Calculated properties

PBE+D3 predicts that A15 Cr3Ga [Pm-3n] has a spin moment of chromium of 0.00 μ_B.

revPBE predicts that C15 NbCr<sub>2</sub> has a spin moment of niobium of 0.00 μ_B and a spin moment of chromium of 0.00 μ_B.

PBE predicts that monoclinic MoOCl<sub>2</sub> [C2/m] has a net magnetization of 0.00 μB/atom.

In experiments on Rh (Fm-3m), the C44 is 184.1 GPa (single crystal, 300 K). revTPSS gives Rh [Fm-3m] a C<sub>33</sub> of 473 GPa, a C<sub>44</sub> of 216 GPa and a C<sub>66</sub> of 216 GPa.

revPBE gives orthorhombic Cr<sub>2</sub>SiO<sub>4</sub> [Fddd] (remark: in its own antiferromagnetic order) a net magnetization of 0.00 μB/atom.

As measured, KMnF3 (Pm-3m) has a = 4.19 Å (perovskite, 298 K, cubic or pseudocubic cell). r²SCAN0 gives cubic perovskite KMnF<sub>3</sub> [Pm-3m] a unit-cell parameter a of 4.165 Å.

In the lab, LaCuOSe (P4/nmm) shows a band gap of 2.8 eV (powder, diffuse reflectance absorption edge). r²SCANh predicts that LaCuOSe [P4/nmm] (on the r2SCAN structure) has a theoretical minimum vertical gap between the valence and conduction bands of 2.58 eV.

When K3Nb2AsSe11 (Cc) is measured, the volume is 27.76 Å³/atom (diffraction). BEEF-vdW gives monoclinic K<sub>3</sub>Nb<sub>2</sub>AsSe<sub>11</sub> [Cc] an atomic volume of 30.3 Å^3/atom.

BLYP predicts that TlInP2Se6 [P-1] (remark: it relaxed far from the starting structure) has a theoretical band gap of 1.32 eV.

Experimentally, NdB6 (Pm-3m) has a formation enthalpy of -327 kJ/mol (at 298 K). PBE0 gives cubic NdB<sub>6</sub> (neodymium boride) [Pm-3m] an E<sub>f</sub> of -0.52 eV/atom.

When WC (P-6m2) is measured, the shear modulus is 265 GPa, the Young's modulus is 706 GPa (hexagonal), the Poisson's ratio is 0.22 (hexagonal), the C11 is 720 GPa (single crystal, ultrasonic pulse-echo), the C12 is 254 GPa (single crystal, ultrasonic pulse-echo) and the C13 is 267 GPa (single crystal). B3LYP gives alpha-WC a rigidity modulus μ of the isotropic aggregate of 292 GPa, a Young's modulus (isotropic average) of 702 GPa, a polycrystalline Poisson's ratio ν of 0.201, a C<sub>11</sub> of 722 GPa, a C<sub>12</sub> of 232 GPa and a C<sub>13</sub> of 159 GPa.

When I (Cmce) is measured, the band gap is 1.35 eV (electrical and photoconductivity measurements). OFR2 predicts that orthorhombic I [Cmce] has a theoretical band gap of 0.99 eV.

revPBE gives orthorhombic BaSm<sub>2</sub>CuO<sub>5</sub> (barium samarium copper oxide) [Pnma] an ε<sub>inf</sub> of 6.38.

r²SCAN+U+rVV10 predicts that CdI2-type VCl<sub>2</sub> (remark: in its own antiferromagnetic order) has a net magnetization of 0.00 μB/atom.

HSEsol gives hexagonal Cs<sub>2</sub>W<sub>3</sub>O<sub>9</sub>(TeO<sub>3</sub>) [P6<sub>3</sub>] a C<sub>33</sub> of 50.1 GPa, a C<sub>44</sub> of 17.5 GPa and a C<sub>66</sub> of 50.3 GPa.

BLYP predicts that green phase BaYb<sub>2</sub>CuO<sub>5</sub> has an E<sub>f</sub> of -2.45 eV/atom.

As measured, PdSn2 (I41/acd) has a = 6.491, c = 24.353 Å (diffraction). PBE predicts that α-PdSn<sub>2</sub> has a lattice parameter c of 24.833 Å.

Measurements on ZnWO4 (P2/c) find a formation enthalpy of -1273.8 kJ/mol, or -2.2003 eV/atom (monoclinic, 298 K). PET-MAD (a learned potential that was trained on r²SCAN), at its own relaxed structure and not DFT's predicts that monoclinic ZnWO<sub>4</sub> has an E<sub>f</sub> of -2.15 eV/atom.

Experiment gives CuCrO2 (R-3m) a formation enthalpy of -670.8 kJ/mol, or -1.738 eV/atom (delafossite 3R, powder, 298 K, third-law analysis of literature emf data with measured heat capacity). HSEsol predicts that delafossite CuCrO<sub>2</sub> has an E<sub>f</sub> of -1.77 eV/atom.

Measurements on V2O3 (R-3c) find a bulk modulus of 197 GPa (powder, synchrotron X-ray diffraction in helium to 18.9 GPa). PBE+D3 predicts that corundum-type V<sub>2</sub>O<sub>3</sub> has a K<sub>0</sub> of 216 GPa.

vdW-DF3-opt2 gives tetragonal Tl<sub>2</sub>TeBr<sub>6</sub> [P4/mnc] an E<sub>f</sub> of -0.61 eV/atom.

In the lab, AlTi4N3 (P63/mmc) shows a volume of 11.33 Å³/atom (diffraction). r²SCAN0 predicts that 413 MAX phase AlTi<sub>4</sub>N<sub>3</sub> has an atomic volume of 11.0 Å^3/atom.

Measurements on SmAlO3 (Pnma) find a = 5.29, b = 7.474, c = 5.291 Å (diffraction, on the paper's own axes). HSEsol gives SmAlO3 [Pnma] a unit-cell parameter a of 5.254 Å, a b of 7.405 Å and a lattice parameter c of 5.239 Å.

LDA gives rock-salt TiN (remark: the same as its TO mode, since it is a metal in this method) an ω<sub>LO</sub>(q → 0) of 553 cm-1.